Simulation summary

compound, symmetry, case, experiment, method, remark, result
InGaSSe, P3m1, -, -, rev-vdW-DF2, -, calculated E_gap 0.33 eV
Sr2Cd2SiGe, P4mm, -, -, GGA-PBEsol, -, DOS near EF (about ±0.2 eV) 0.219 states/eV per atom; Voigt–Reuss–Hill shear modulus 30.31 GPa; Hill-averaged Young's modulus 75.09 GPa; single-crystal elastic constant C11 93.25 GPa; single-crystal elastic constant C12 19.15 GPa; single-crystal elastic constant C13 31.19 GPa
GaAl3N4, R3m, -1% biaxial strain in the (0001) plane, -, CHGNet 0.3.0+D3(BJ) (machine-learned potential), -, volume per atom 10.6 Å³ per atom
zirconium nickel oxide (Zr3NiO), Cmcm, "+1.5% biaxial strain in the (010) plane, other dimensions held", -, r²SCAN+rVV10, -, calculated E_gap 0.00 eV
LiFeZrSnO6, R3, -, -, PBEsol+SOC, not the ground state; doubtful, electron band mass 2.94 m₀
Ca2MgTe2S, Immm, -, -, r²SCAN, without LO-TO splitting, highest optical phonon frequency at Γ 243 cm⁻¹
lutetium cobalt silicide (LuCoSi), P4/nmm, -, -, r²SCAN, -, DOS near EF (about ±0.2 eV) 0.584 states/eV per atom; Voigt–Reuss–Hill shear modulus 74.86 GPa; Hill-averaged Young's modulus 184.0 GPa; single-crystal elastic constant C11 222.2 GPa; single-crystal elastic constant C12 68.69 GPa; single-crystal elastic constant C13 80.40 GPa
perovskite potassium tantalate, -, -1% uniaxial strain along [111], -, r²SCAN, -, elastic strain energy 1.104 meV atom⁻¹; uniaxial stress σ (positive in tension) -2.781 GPa
indium aluminum phosphide (InAlP2), P-4m2, at 2 GPa, "Al0.5In0.5P (alloy, F-43m): smallest direct gap = 2.69 eV (film, 5 K)", DD-r²SCANH, -, calculated E_gap 2.32 eV
LiK2BiBr6, R3, -, -, HISS, -, bulk modulus K 15 GPa
ZnNi2Si2, I4/mmm, -, -, GGA-PBEsol, -, lowest zone-center optical phonon frequency (negative if imaginary) -56.57 cm⁻¹
platinum dioxide, P-3m1, on the lattice of NiO2, -, vdW-DF3-opt1, doubtful: it relaxed to a cell whose proportions differ from the given one's by over 8%, lowest zone-center optical phonon frequency (negative if imaginary) 581.3 cm⁻¹
intermetallic CaAgAuIn, F-43m, -, -, HSE, "doubtful: the cells may differ in a second way, such as a distortion that only some of them made, so their differences needn't come from the stated change", highest Gamma-point phonon wavenumber of the calculated cell 201.4 cm⁻¹
Au6In, P4/mmm, -, -, SevenNet-l3i5 (machine-learned potential), -, bulk modulus K 105 GPa
Ni5Pb, R32, on the lattice of Pd5Pb, -, HSE, doubtful: the cell isn't fully relaxed, calculated E_gap 0.00 eV
RbKAu2SeS, Amm2, +0.5% biaxial strain in the (001) plane, -, rev-vdW-DF2, -, calculated E_gap 1.79 eV